Formula & Symmetry & Case & Functional & Remark & Result & observed \\
\hline
Ge2BiSbSe6 & Cm & - & DFT-PBEsol & - & mean distance between the Se site and its first-shell neighbors 2.829 Å & - \\
Zr₃O & #182 & - & DFT (r2SCAN) & - & density of states within about 0.2 eV of the Fermi energy 0.631 states/eV per atom & - \\
φ-AgIn₂ & #140 & - & hybrid DFT (HSE06) & - & average volume per atom 22.7 Å³/atom & volume 22.17 Å³/atom (diffraction) \\
Mo₄W₅ & #12 & (001) plane strained biaxially by -1% & DFT (r2SCAN) & - & unit-cell edge length a 9.390 Å; lattice parameter b 4.431 Å; c lattice constant 8.217 Å; crystal density 15.36 g/cm3; nearest-neighbor distance averaged over all atoms 2.709 Å; shortest Mo–X distance (X in the first shell) 2.708 Å & - \\
ScInSe3 & P2/m & - & hybrid DFT (HSE06) & - & ΔE_f -1.01 eV per atom & - \\
strontium hexafluorosilicate & #148 & - & DFT-PBEsol & - & m_e* 0.56 mₑ & - \\
Sb₄S₃Se₃ & - & 2D sheet & DFT (r2SCAN) & - & m_e* 0.24 mₑ & - \\
CuNbS3 & R-3 & - & DFT-PBEsol & - & reflectivity R(λ = 589 nm) 47.95 %; extinction coefficient at 589 nm 2.652; 193 nm refractive index 1.867; extinction coefficient at 193 nm 1.696 & - \\
BaZrPd2Sb2 & P-3m1 & +3% biaxial strain in the (0001) plane, other dimensions held & DFT-PBEsol & - & density of states within about 0.2 eV of the Fermi energy 0.586 states/eV per atom; total energy per atom referenced to zero strain 28.20 meV atom⁻¹; average in-plane stress (tensile positive) 5.784 GPa & - \\
Al4P3Bi & I-42m & - & DFT (r2SCAN) & doubtful & m_h* (harmonic average over directions) 0.300 mₑ & - \\
BeMgO₂ & #122 & - & MACE-MPA-0 (machine-learned potential) & - & B_0 148 GPa & - \\
Ag7Ni2 & Fmmm & - & SOGGA11 & - & average volume per atom 16.8 Å³/atom & - \\